First-principles data

At the LDA level, Sr2TeH2 [I4/mmm] shows an electron effective mass m* of 0.34 m_e.
At the optB88-vdW level, Zn4O3S [I-42m] (at 12 GPa) shows a calculated bandgap of 0.96 eV.
According to OFR2, Au2TaScCa [I-4m2] has a V/N of 22.5 Å³/atom.
At the HSE06 level, zircon VScO4 shows a calculated minimum direct band gap of 4.137 eV. When it is measured, the optical gap is 3.49 eV (77 K, lowest band of the luminescence excitation spectrum).
At the r²SCAN level, NaMg2AlS4 [I-42m] (+2.4% biaxial strain in the (100) plane, other dimensions held) shows an avg. NN distance rNN of 2.393 Å, a d_min(Mg–first shell) of 2.501 Å and a first-shell Mg bond distance (max.) of 2.511 Å.
At the PET-OMat-S (machine-learned potential) level, Ti3WZr2 [R-3m] shows an elastic tensor component C44 of 18.24 GPa, a Poisson's ratio (Voigt–Reuss–Hill average) of 0.397, a speed of sound (longitudinal, polycrystalline) of 4.401 km/s, a transverse wave speed cT in a polycrystalline solid of 1.822 km/s and a Debye temperature from elastic wave velocities of 230.4 K.
According to vdW-DF3-opt2, SrS3 [Aea2] has a formation energy from the elements of -1.23 eV per atom.
According to PET-OMat-S (machine-learned potential), SbCoF6 [R-3] has a wavenumber of the lowest-lying optical phonon at the Brillouin zone centre (negative if imaginary) of 65.04 cm-1.